## monoclinic Mo3S7TeV (space group Pm)
optPBE-vdW results
density of states within about 0.4 eV of the Fermi level: 0.422 states/eV per atom

## tetragonal Au3In (space group I4/mmm)
MACE-MPA-0 (machine-learned potential) results
formation energy: -0.12 eV/atom

## MgNi2Ga (space group Fm-3m)
DFT-r2SCAN results
elastic constant C44: 97.50 GPa
Poisson's ratio (Hill average): 0.353

## ZrS3 (space group Cmcm)
GFN1-xTB (tight binding) results
remark: doubtful: it relaxed to a cell whose proportions differ from the given one's by over 8%
hole mass (harmonic mean over directions): 1.709 m_e
measured: ZrS3 (P21/m): hole mass 0.49 m_e (along a, nano-ARPES)